Compound & Symmetry & Theory & Theoretical band gap [eV] & experiment \\
\hline
CuGaCl4 & P-42c, tetragonal & DFT-HSE06 & 3.79 & - \\
CsAsSe2 & Pbca & DFT-HSE06 & 2.00 & - \\
SiH2Se & Pnna & DFT-HSE06 & 3.95 & - \\
VMo3Se8 & P-6m2, hexagonal & DFT-HSE06 & 0.18 & - \\
Ca2ScVO6 & P21/c & DFT-HSE06 & 3.11 & - \\
CaIn2O4 & Fd-3m, cubic & DFT-HSE06 & 3.56 & CaIn2O4 (orthorhombic, Pnma): band gap 3.88 eV (powder, diffuse reflectance) \\
Ba8Au3Si43 & R32, rhombohedral & DFT-r2SCAN & 0.00 & - \\
HfTiP & Pnma, orthorhombic & DFT-r2SCAN & 0.00 & - \\
Sr2CaPd3Bi4 & P-4m2, tetragonal & DFT-HSE06 & 0.00 & - \\
V12O29 & P-1, triclinic & DFT-HSE06 & 1.15 & - \\
LaMn2CmO6 & Pmc21 & DFT-HSE06 & 1.45 & - \\
CaYSi4 & Immm & DFT-r2SCAN & 0.00 & - \\
GaPaSnO6 & P-31c, trigonal & DFT-HSE06 & 4.71 & - \\
Na2BaPa2O7 & I4/mmm, tetragonal & DFT-HSE06 & 5.12 & - \\
RbNa2NpI6 & R3, rhombohedral & DFT-HSE06 & 3.62 & - \\
CdSnSb2 & I-42d & DFT-HSE06 & 0.19 & - \\
HgSH & P21/c, monoclinic & DFT-HSE06 & 2.45 & - \\
CmTe2O5Br & I4/mmm, tetragonal & DFT-HSE06 & 3.61 & - \\
NaOsH2Br8 & C2/m & DFT-HSE06 & 1.44 & - \\
Ba3Fe2O5Te & P4/mmm & DFT-HSE06 & 1.21 & - \\
ordered In0.125Ga0.75Al0.125 & P4/mmm, tetragonal & DFT-r2SCAN & 0.00 & - \\
C10H9BrN2O3 & P-1 & DFT-HSE06 & 2.88 & - \\
C18H20N2 & P21/c, monoclinic & r²SCAN+rVV10 & 3.40 & - \\
Cs3Rb2NaBr6 & C2/m, monoclinic & DFT-HSE06 & 5.38 & - \\